Simulation summary

1. Fe1 O3 V1 (R3c, no. 161), biaxially strained by +3% in the (0001) plane: SevenNet-l3i5 (machine-learned potential) energy relative to the unstrained cell 13.16 meV/atom, mean in-plane stress, positive in tension 6.899 GPa
2. nickeline (NiAs) (P63/mmc): r2SCAN meta-GGA volume 14 Å³/atom; vs observed: volume = 14.07 Å³/atom (diffraction)
3. B2 CoFe: DFT (PBE) elastic constant C44 130.0 GPa, largest spin moment on one atom 2.771 μB, Poisson's ratio (Hill average) 0.292, longitudinal speed of sound in a polycrystal 6.149 km/s, transverse speed of sound in a polycrystal 3.331 km/s, elastic Debye temperature 490.5 K; vs observed: ordered moment = 2.9 μB (for Fe, ordered alloy, neutron diffraction and magnetometer)
4. Al2 In1 N3 (Immm, no. 71), lattice fixed to that of GaAl2N3: DFT (PBE) calculated band gap 3.1 eV